Computed values

Compound  Symmetry  Case  Method  Remark  Result  expt.
CaCdAsBr  Pmm2  -  revTPSS  doubtful  hole effective mass mh* harmonically averaged over directions 1.711 m_0  -
HFeSe2  Pnnm  +4.5% biaxial strain in the (100) plane, other dimensions held  DFT (LDA)  -  average nearest-neighbor distance 1.896 Å; min. Se–1NN distance 1.723 Å; largest Se–ligand distance in the first coordination shell 1.723 Å  -
IrCoCu4Al6  P2/m  at 8 GPa  DFT-PBEsol  -  largest Cu–ligand distance in the first coordination shell 2.404 Å; volume strain εV -4.976 %  -
B4 magnesia  -  +0.75% biaxial strain in the (0001) plane  GW (G₀W₀@PBE)  -  calculated band-gap energy 5.46 eV  unstrained MgO (Fm-3m): band gap 7.6 eV
InNbSe2Te2  P-6m2  -  LDA+SOC  -  density of states N(E) averaged over approximately EF ± 0.2 eV 1.134 states/eV per atom  -
LaB6 (lanthanum hexaboride)  Pm-3m  +3% biaxial strain in the (001) plane  PET-OMat-S (machine-learned potential)  -  V/N 10.8 Å³/atom  unstrained LaB6 (Pm-3m): volume 10.26 Å³/atom (diffraction)
ZrSnS4  -  2D sheet  DFT-PBE  -  electron band mass 0.38 m_0  -
wurtzite boron phosphide  -  -  GFN1-xTB (tight binding)  -  V/N 12.0 Å³/atom  BP (F-43m): volume 11.77 Å³/atom (diffraction)
FeCo4  C2/m  +1% uniaxial strain along [100]  PET-OMat-S (machine-learned potential)  -  V/N 11.1 Å³/atom  -
Pb2NbTiO6  P4/mmm  -  DFT-PBE  -  V/N 13.1 Å³/atom  -
orthorhombic barium titanium oxide  -  -  DFT-HSE06  -  calculated lowest direct bandgap 3.991 eV  BaTiO3 (P4mm): smallest direct gap 3.05 eV (298 K, optical absorption)
WMoO6  P4mm  -  DFT-PBE  -  V/N 14.5 Å³/atom  -
AlFeO3  R3c  -  DFT-r2SCAN  not the ground state  magnetization M 1.00 Bohr magnetons per atom  AlFeO3 (orthorhombic, Pna21): saturation moment per atom 0.08 μB (powder, approximate, spontaneous magnetization per Fe)
TaNbO5  Pmc2_1  -0.75% biaxial strain in the (001) plane  DFT-r2SCAN  -  E_strained − E_unstrained 1.087 meV per atom; mean in-plane stress σ∥ (positive = tensile) -0.631 GPa  -
MoS2 (molybdenum(IV) sulfide)  -  2D sheet  MS2  -  calculated band-gap energy 1.80 eV  -
AgCuCl2  P3m1  +2.4% biaxial strain in the (0001) plane  DFT-PBE  -  unit cell dimension a 4.033 Å; unit-cell edge length c 6.754 Å; calculated density 4.230 g/cm³; average nearest-neighbor distance 2.415 Å; min. Cl–1NN distance 2.335 Å; largest Cl–ligand distance in the first coordination shell 2.576 Å  -